DFT results

Calculations on ZnCuTeF in P4/nmm, #129 with r²SCAN yield a cell volume per atom of 16.4 A^3/atom.
Calculations on wurtzite ZnO in P63mc (-3% biaxial strain in the (10-10) plane) with r²SCAN yield a cell volume per atom of 11.5 A^3/atom. Measurements on unstrained ZnO (P63mc) find a volume of 11.90 Å³/atom (298 K, diffraction).
With HSE, we obtain for ordered Rb₀.₅Cs₀.₅ISe₃ in Pm, #6 a cell volume per atom of 39.6 A^3/atom.
With GGA-PBEsol, we obtain for wadsleyite (magnesium orthosilicate) in Imma, #74 a cell volume per atom of 9.7 A^3/atom. Experimentally, Mg2SiO4 (Imma) has a volume of 9.63 Å³/atom (diffraction).
With GGA-PBEsol, we obtain for CuAgGa₄As₂Te₄ in C222, #21 a cell volume per atom of 26.4 A^3/atom.
Calculations on anatase-type TaNO (-4.5% equibiaxial strain in (001)) with MS0 yield a cell volume per atom of 12.8 A^3/atom. Experiment gives unstrained TaNO (P21/c) a volume of 10.66 Å³/atom (diffraction).
Calculations on ordered Zr₀.₅Ti₀.₅B₂ in P6/mmm, #191 (m/n superlattice, m = 1, n = 1) with WC yield a cell volume per atom of 9.2 A^3/atom.
With vdW-DF3-opt1, we obtain for diplatinum silicide in Fm3̄m, #225 a cell volume per atom of 15.5 A^3/atom. As measured, Pt2Si (I4/mmm) has a volume of 15.49 Å³/atom (diffraction).